First-principles data

Task: estimate the LDA result for C2ZnN2S2 (#12) (at 0.5 gigapascals).
Answer: volume 15.1 Å³ per atom

Task: estimate the PET-OMat-S (machine-learned potential) result for La2Ni2O5 (C2/c) (at 4 GPa).
Answer: volume 12.7 Å³ per atom

Task: estimate the PBEsol result for FePt2 (I41/amd) (spins ferromagnetic).
Answer: volume 14.0 Å³ per atom

Task: estimate the rev-vdW-DF2 result for Sn3NbS2Se6 (#156).
Answer: volume 24.4 Å³ per atom

Q: What does HSE06+D3 give for tetragonal CHN (at 1 gigapascals)?
A: The volume is 12.4 Å³ per atom.

Task: estimate the N12 result for HgAg2GeSe4 (#31) (+2% (001) biaxial strain).
Answer: volume 27.0 Å³ per atom

Task: estimate the PET-OMAD-S (machine-learned potential) result for ordered Sr2Cu3Al0.5Ga0.5 (#42).
Answer: volume 22.4 Å³ per atom

Q: What does SevenNet-l3i5 (machine-learned potential) give for CdSnTe2 (P4/mmm)?
A: The volume is 30.7 Å³ per atom.

Q: What does PBEsol give for SnNb4C3 (#194)?
A: The volume is 13.2 Å³ per atom.

Task: estimate the r2SCAN+D3(BJ) result for Mo2TiS2Se4 (#156) (-1% [1-100] uniaxial strain).
Answer: volume 20.4 Å³ per atom

Q: What does r²SCAN give for TaCsBr6 (#148)?
A: The volume is 38.8 Å³ per atom.

Q: What does rev-vdW-DF2 give for SnPt3S4Se4 (P3m1) (at 1 GPa)?
A: The volume is 20.1 Å³ per atom.

Task: estimate the WC result for AlGa2NAs2 (#164).
Answer: volume 15.5 Å³ per atom

Task: estimate the r²SCAN result for Ba3SeO6 (#148).
Answer: volume 15.8 Å³ per atom

Q: What does r²SCAN give for GaNiW6 (#200)?
A: The volume is 15.0 Å³ per atom.

Q: What does MACE-MPA-0 (machine-learned potential) give for Sn2AgNi3Sb (#8) (-3% (100) biaxial strain)?
A: The volume is 17.5 Å³ per atom.

Q: What does HSE06 give for Ni2Pt2CoMn (#10) (remark: doubtful)?
A: The volume is 13.6 Å³ per atom.

Task: estimate the PBEsol result for Cu4Zn2SiGeS8 (C2) (+3% uniaxial strain along [010]).
Answer: volume 18.0 Å³ per atom

Q: What does PBEsol give for ScIn3C3 (P63/mmc)?
A: The volume is 15.2 Å³ per atom.

In experiments on MnS (F-43m), the volume is 21.95 Å³/atom (diffraction).
Task: estimate the PET-OMat-S (machine-learned potential) result for MnS (#136) (remark: not the ground state).
Answer: volume 23.6 Å³ per atom

Q: What does LDA give for Fe2WCSn (#123) (remark: doubtful)?
A: The volume is 12.2 Å³ per atom.

Task: estimate the MACE-MPA-0 (machine-learned potential) result for AgCuTiF8 (#156) (at 12 gigapascals).
Answer: volume 12.1 Å³ per atom

Q: What does PBEsol give for ordered CdS0.5Se0.25Te0.25 (#156) (-3% [0001] uniaxial strain)?
A: The volume is 27.3 Å³ per atom.

As measured, NiFe (P4/mmm) at ambient pressure has a volume of 11.49 Å³/atom (diffraction).
Task: estimate the PBEsol result for L10 NiFe (at 8 gigapascals).
Answer: volume 10.4 Å³ per atom